First-principles data

Formula & Symmetry & Case & Method & Mean atomic volume [Å³/atom] & measured \\
\hline
4H-SiC & - & - & SCAN+rVV10 & 10.3 & SiC (24-layer polytype, R3m): volume = 10.37 Å³/atom (diffraction) \\
Nb$_2$SeS & Pmm2, No. 25 & 2 + 2 superlattice & PET-OMat-S (machine-learned potential) & 17.0 & - \\
Co$_2$AlSi$_2$ & P$\bar{3}$m1, No. 164 & - & DFT-PBEsol & 12.0 & - \\
Cs$_2$Al$_2$BiAsH$_2$ & P3m1, No. 156 & 1 + 1 superlattice & DFT-r2SCAN & 27.5 & - \\
Ba2BiSbO6 & Cm & 2 + 2 superlattice & DFT-HSE06 & 15.8 & Ba2BiSbO6 (R-3): volume = 15.66 Å³/atom (diffraction) \\
Ge$_2$AsP & Aem2, No. 39 & 4 + 4 superlattice & DFT (LDA) & 18.8 & - \\
YGe2 & P6/mmm & - & DFT-PBEsol & 20.9 & - \\
A15 V3Pt & Pm-3n & - & DFT-PBEsol & 13.4 & volume = 13.89 Å³/atom (diffraction) \\